Computed values

| Formula | Space group | System | experiment | Functional | Remark | Result |
|---|---|---|---|---|---|---|
| KrF3 | No. 14 | - | - | r²SCAN+D3(BJ) | - | mean atomic volume 16.2 Å^3/atom |
| Sc-Rh-Co compound Sc3RhCo2 | No. 139 | I4/mmm order with 67% unlike pairs | - | rMS-RPBEl | - | spin polarization around the Fermi energy 22.74 %; max. atomic spin moment ms 0.886 μB |
| C12H16CdN2S8 | C2/m | +0.8% biaxial strain in the (010) plane | - | r²SCAN+rVV10 | - | total energy per atom referenced to zero strain 0.134 meV/atom; average in-plane normal stress (+ tensile, − compressive) 0.216 GPa |
| Cu-In-Sn compound Cu6InSn | No. 187 | +1.5% biaxial strain in the (0001) plane | - | optPBE-vdW | - | DOS near EF (about ±0.2 eV) 0.317 states/eV per atom; total energy per atom referenced to zero strain 2.523 meV/atom; average in-plane normal stress (+ tensile, − compressive) 1.847 GPa |
| CdZn3S3Se | No. 8 | on the lattice of MgZn3S3Se | - | PET-OMAD-S+D3(BJ) (machine-learned potential) | - | shear modulus (VRH average) 25.08 GPa; VRH Young's modulus 68.21 GPa; Voigt-Reuss-Hill Poisson ratio ν_VRH 0.360; polycrystalline P-wave velocity 4.796 km/s; transverse elastic wave velocity in the polycrystal 2.246 km/s; Debye temperature from elastic constants 276.4 K |
| silver silicide Ag5Si3 | No. 12 | - | - | DFT (PBEsol) | - | formation energy from the elements 0.18 eV atom⁻¹ |
| Sr-Zr-Ir-Al compound SrZrIrAl | No. 216 | - | - | DFT (PBEsol) | without LO-TO splitting | maximum zone-center phonon frequency (no LO-TO splitting) 263 cm⁻¹ |
| C18H10Cl2O2S2 | No. 2 | -0.75% uniaxial strain along [100] | unstrained C18H10Cl2O2S2 (P-1): optical gap 2.08 eV (295 K, optical spectroscopy) | r2SCAN meta-GGA | - | calculated direct band gap 1.446 eV |
| Cu2GeS3 | Imm2 | at 2.5 GPa | Cu2GeS3 (Cc) at ambient pressure: band gap 1.59 eV (exciton photoluminescence) | r2SCAN meta-GGA | doubtful: the gap is so narrow that the bands may be crossed or inverted | calculated E_gap 0.02 eV |
| Rh-Ni compound Rh4Ni5 | No. 139 | - | - | r2SCAN meta-GGA | - | net magnetic moment μ 0.83 μB/atom |
| Sn2GeS6 | No. 148 | - | - | rev-vdW-DF2 | - | mean atomic volume 21.9 Å^3/atom |
| Ag-Pt-Au compound AgPtAu6 | No. 139 | +2.25% biaxial strain in the (110) plane | - | WC | - | calculated E_gap 0.00 eV |